HSE06 hybrid DFT gives intermetallic Zr3Ir2PdAl3 (P-62m, #189) a calculated bandgap energy of 0.0 eV.
DFT (PBEsol) gives PdSe2 (palladium selenide) (P2_1/c, #14) a calculated bandgap energy of 0.0 eV. In the lab, PdSe2 (layered pentagonal, Pbca) shows a band gap of 0.49 eV (300 K, photoconductor spectral response).
DFT (PBEsol) gives ordered In0.6Ga0.4P0.4Sb0.6 (R3m, #160) (+1% [0001] uniaxial strain, lateral dimensions fixed) a calculated bandgap energy of 0.0 eV.
WC gives CsNaZn2P2 (P-3m1) a calculated bandgap energy of 0.6 eV.
HISS predicts that ordered Hf1.5Zr0.5N (Amm2, #38) has a calculated bandgap energy of 0.0 eV.
SCAN predicts that Ba2AuSb (Amm2) has a calculated bandgap energy of 0.0 eV.
LAK predicts that PtS2Cl6 (P-1) (at 6 GPa) has a calculated bandgap energy of 2.0 eV.
LDA (VWN) gives Zr2N2O (I4/mmm, #139) a calculated bandgap energy of 1.5 eV.
M05-2X predicts that Ga4NAs2Sb (I-4) (remark: doubtful) has a calculated bandgap energy of 2.7 eV.
N12-SX gives BeCdO2 (beryllium cadmium oxide) (I-42d, #122) (at 12 gigapascals) a calculated bandgap energy of 3.2 eV.
r2SCAN meta-GGA predicts that NbAgCo3Ni (R3m) (+0.75% biaxial strain in the (0001) plane) has a calculated bandgap energy of 0.0 eV.
r2SCAN meta-GGA predicts that NbVF6 (niobium vanadium fluoride) (I4/mmm, #139) has a calculated bandgap energy of 0.6 eV.
HSE06 hybrid DFT gives Ba2MnZn2P2O2 (I4/mmm, #139) (lattice fixed to that of Ba2MnZn2As2O2) a calculated bandgap energy of 0.0 eV.
GAM predicts that CPb3 (P3m1, #156) has a calculated bandgap energy of 0.0 eV.
HSE06 hybrid DFT gives InBiS2 (indium bismuth sulfide) (P2/c, #13) a calculated bandgap energy of 0.0 eV.
HSE06 hybrid DFT gives intermetallic MgIrAgAl (F-43m, #216) a calculated bandgap energy of 0.0 eV.
HSE06 hybrid DFT predicts that ordered In2.5Ga0.5S4 (I-4, #82) (at 8 gigapascals) has a calculated bandgap energy of 0.0 eV.
DFT-LDA gives Li4RaSb2 (lithium radium antimonide) (R-3m, #166) a calculated bandgap energy of 0.5 eV.
revTPSS predicts that RbCrS2 (R3m) (+2% biaxial strain in the (10-10) plane) has a calculated bandgap energy of 1.4 eV.
HSE06 hybrid DFT gives chalcopyrite CuGaS2 (I-42d) (-0.75% biaxial strain in the (001) plane) a calculated bandgap energy of 2.2 eV. Experiment gives unstrained CuGaS2 (chalcopyrite, I-42d) a band gap of 2.43 eV (300 K).
r2SCAN+rVV10 gives CsZn4P2As (P4/mmm, #123) a calculated bandgap energy of 0.4 eV.
HISS predicts that Nb2RuNi (P4/mmm) has a calculated bandgap energy of 0.0 eV.
DFT (PBEsol) gives TaAs (tantalum arsenide) (Immm, #71) (lattice fixed to that of TaSi) a calculated bandgap energy of 0.0 eV.
r2SCAN+rVV10 gives MnAsS4 (C2/m, #12) a calculated bandgap energy of 0.0 eV.
HSE06 hybrid DFT gives RbMgTlF4 (rubidium magnesium thallium fluoride) (I4mm, #107) (+1.2% biaxial strain parallel to (001)) a calculated bandgap energy of 5.4 eV.
PBEsol+U gives intermetallic LaRh2Pt3 (Cmmm, #65) a calculated bandgap energy of 0.0 eV.
optB88-vdW predicts that V2S3 (vanadium sulfide) (R-3c, #167) (at 4 gigapascals) has a calculated bandgap energy of 0.0 eV.
HSE06 hybrid DFT gives ordered In0.5Ga0.5As (P3m1, #156) a calculated bandgap energy of 0.5 eV. Experiment gives In0.5Ga0.5As (alloy, F-43m) a band gap of 0.75 eV.
WC gives intermetallic HfZrPdZn (P4mm, #99) a calculated bandgap energy of 0.0 eV.
HSE06@PBE predicts that MgCN2 (R-3m, #166) has a calculated bandgap energy of 5.1 eV.
r2SCAN meta-GGA predicts that intermetallic MnGa (Cmcm, #63) (shear strain of +1.2% between the [100] and [010] directions) has a calculated bandgap energy of 0.0 eV.
rev-vdW-DF2 gives intermetallic Zr2Pd3Ag (P4mm, #99) a calculated bandgap energy of 0.0 eV.